Simulation summary

Task: estimate the DFT-PBEsol result for the calcium zinc nitride Ca2ZnN2 [I4/mmm] (under an applied pressure of 4 GPa).
Answer: cell parameter a 3.486 Å, c-axis lattice parameter 12.32 Å, density 3.851 g/cm³, nearest-neighbor distance averaged over all atoms 2.025 Å, distance from calcium to the closest atom in its first coordination shell 2.351 Å and distance from Ca to its farthest first-shell neighbor 2.472 Å
In the lab, Ca2ZnN2 (I4/mmm) at ambient pressure shows a = 3.583, c = 12.658 Å (powder X-ray diffraction).